ScGeSbSe4 (R3m), +1.6% biaxial strain in the (0001) plane by r2SCAN+rVV10 => calculated electronic band gap 0.3 eV
silver chromium thiophosphate (P2/c, monoclinic), +2.4% uniaxial deformation along [001], cell otherwise fixed by HSE12s (remark: not the ground state) => calculated electronic band gap 2.2 eV; vs measured: unstrained AgCrP2S6 (P2/c): optical gap = 1.32 eV (300 K, absorption onset from transmission and reflection)
RuCo$_{2}$Ni (Cm, monoclinic), at 4 GPa by PBEsol => a 8.238 angstrom, b 2.498 angstrom, lattice parameter c 4.317 angstrom, crystal density 10.54 g cm⁻³, average nearest-neighbor distance 2.456 angstrom, minimum first-shell distance around Ru 2.480 angstrom
orthorhombic mercury oxide, uniaxially strained by +0.75% along [100] by PBEsol+D3(BJ) (remark: doubtful: it relaxed to a cell whose proportions differ from the given one's by over 8%) => calculated smallest valence-to-conduction band gap at the same k-point 0.643 eV
GeCO$_{4}$ (I-4, tetragonal) by optB88-vdW => conduction-band effective mass 0.64 m0
V$_{6}$PdPt (Pm-3, cubic) by SCAN => D(E) averaged from about 0.2 eV below to about 0.2 eV above E$_{F}$ 1.371 states/eV per atom
ZrFeRhGa (F-43m, cubic) by PBEsol => bulk elastic modulus 199 GPa
SrCa$_{2}$YTe$_{4}$ (P2/m, monoclinic) by PBEsol => bulk elastic modulus 45 GPa
AgAl$_{4}$ (R-3m, rhombohedral) by HSE06 => calculated electronic band gap 0.0 eV
Cr$_{2}$Al$_{9}$ (P2$_{1}$/c, monoclinic) by SevenNet-0 (machine-learned potential) (remark: without LO-TO splitting) => top zone-centre optical mode 370 cm⁻¹
V$_{2}$OH$_{2}$F$_{2}$ (C2/c, monoclinic) by PBEsol => volume per atom 11 Å³ per atom
In$_{2}$Ga$_{2}$SnO$_{8}$ (C2/m, monoclinic) by evGW0@r2SCAN => calculated smallest valence-to-conduction band gap at the same k-point 3.287 eV
Cs2InH5 (P4/mmm), +2% uniaxial strain along [110] by r2SCAN => conduction-band effective mass 0.42 m0
VMo2Si3C6 (P3m1), +2% uniaxial strain along [1-100] by PBEsol => volume per atom 11 Å³ per atom
KAlSe$_{2}$ (I4/mcm, tetragonal) by r2SCAN => E$_{f}$ -1.3 eV per atom
UCoGa (P-62m) by r2SCAN (remark: doubtful) => magnetization M 0.5 μ_B/atom; vs measured: saturation moment per atom = 0.1867 μB (1.8 K, spontaneous magnetisation along c)
Hf$_{2}$CoIr$_{2}$NiAl$_{2}$ (P-4m2, tetragonal) by PBEsol => volume per atom 15 Å³ per atom
HP1-silicon disulfide by HSE06+D3 => conduction-band effective mass 0.64 m0
W5Ta4Co (P4/mmm) by PET-OMat-S (machine-learned potential) => lowest zone-centre optic mode frequency (negative when imaginary) 40.22 cm⁻¹
MnFe$_{4}$Co$_{4}$Ni (P4mm, tetragonal), uniaxially strained by +1.5% along [110] by r2SCAN => magnetization M 2.1 μ_B/atom
NbRu$_{5}$Al$_{4}$ (P4/mmm, tetragonal), at 5 GPa by M06-SX => D(E) averaged from about 0.2 eV below to about 0.2 eV above E$_{F}$ 0.228 states/eV per atom
3R-silver aluminum oxide, uniaxially strained by -0.75% along [11-20] by HSE06 => calculated electronic band gap 2.9 eV; vs measured: unstrained AgAlO2 (3-layer polytype, R-3m): band gap = 3.2 eV (powder, diffuse reflectance)
CdIn2SiO6 (R3) by PBEsol (remark: doubtful) => directional harmonic mean hole mass ⟨1/m$_{h}$*⟩⁻¹ 2.500 m0
TiSi3NbC5 (P3m1) by r2SCAN => a 3.183 angstrom, lattice parameter c 13.31 angstrom, crystal density 4.053 g cm⁻³, average nearest-neighbor distance 1.930 angstrom, minimum first-shell distance around Nb 2.019 angstrom, distance from niobium to the furthest atom in its first coordination sphere 2.172 angstrom